DFT results

crystal  space group  method  formation energy [eV/atom]  expt.
Ti3O7H2  C2/m, monoclinic  rev-vdW-DF2  -2.60  -
CrB-type YSi  Cmcm  r2SCAN+D4  -0.92  formation enthalpy = -135 kJ/mol (298 K)
NaScSe2O6  Pnma, orthorhombic  PBE  -1.72  -
MoCeO4Cl  Pc, monoclinic  r2SCAN+U  -2.68  -
double perovskite WCa3O6  -  optB88-vdW  -3.13  formation enthalpy = -3.04 eV/atom (298 K, thermochemical tables)
orthorhombic PtSi  Pnma  BEEF-vdW, with its ensemble's spread  -0.59  formation enthalpy = -120 kJ/mol, or -0.62 eV/atom (298.15 K)
alpha-P4S3  Pnma, orthorhombic  r2SCAN+rVV10  -0.15  formation enthalpy = -154.81 kJ/mol
Rh2Si (rhodium silicide)  Pnma, orthorhombic  optB86b-vdW  -0.70  -